First-principles data

PET-MAD-S 1.6 (machine-learned potential) gives rhombohedral InGaAsSb (space group R3m, no. 160) (uniaxially strained by +0.75% along [11-20]) an atomic volume of 29 A^3/atom. DFT-PBE predicts that Au2MgInSn (space group P-6m2) has an atomic volume of 23 A^3/atom. SevenNet-l3i5 (machine-learned potential) predicts that triclinic Ga4PAsSb2 (space group P1, no. 1) (Cm ordering, 54% unlike pairs) has an atomic volume of 26 A^3/atom. r²SCAN+rVV10 predicts that PbSb (space group P6/mmm) has an atomic volume of 30 A^3/atom. PET-OMat-S (machine-learned potential) predicts that B2 NbRu (space group Pm-3m, no. 221) has an atomic volume of 16 A^3/atom. Experiment gives NbRu (Pm-3m) a volume of 16.14 Å³/atom (diffraction). MACE-MPA-0+D3(BJ) (machine-learned potential) gives 3C-aluminium nitride (+2% equibiaxial strain in (111)) an atomic volume of 11 A^3/atom. Experiment gives unstrained AlN (P63mc) a volume of 10.43 Å³/atom (diffraction). DFT (LDA) gives orthorhombic ZrH4 (space group Cmcm, no. 63) an atomic volume of 9 A^3/atom. DFT-PBEsol gives Zn4Ga2O7 (space group P63/mmc) (-0.75% uniaxial strain along [11-20]) an atomic volume of 11 A^3/atom. DFT-PBE predicts that 2H-indium monoarsenide (P = 3 GPa) has an atomic volume of 28 A^3/atom. Measurements on InAs (F-43m) at ambient pressure find a volume of 27.79 Å³/atom (diffraction). DFT (LDA) gives cubic perovskite potassium metaniobate (P = 6 GPa) an atomic volume of 12 A^3/atom. As measured, KNbO3 (P4mm) at ambient pressure has a volume of 12.98 Å³/atom (diffraction). PET-OMAD-S (machine-learned potential) predicts that TaNbW2Mo2 (space group Amm2) (-2% uniaxial strain along [010]) has an atomic volume of 16 A^3/atom. DFT-PBE gives hexagonal BaSnS3 (space group P63/mmc, no. 194) an atomic volume of 27 A^3/atom. optB88-vdW predicts that YVCu2Si4 (space group P4mm) has an atomic volume of 16 A^3/atom. PET-OMAD-S+D3(BJ) (machine-learned potential) predicts that trigonal GeSi7C8 (space group P3m1, no. 156) has an atomic volume of 10 A^3/atom. WC gives cubic AgCu2In (space group F-43m, no. 216) (P = 2 GPa) an atomic volume of 15 A^3/atom. SevenNet-l3i5 (machine-learned potential) gives trigonal NaGaOS (space group P3m1, no. 156) an atomic volume of 18 A^3/atom.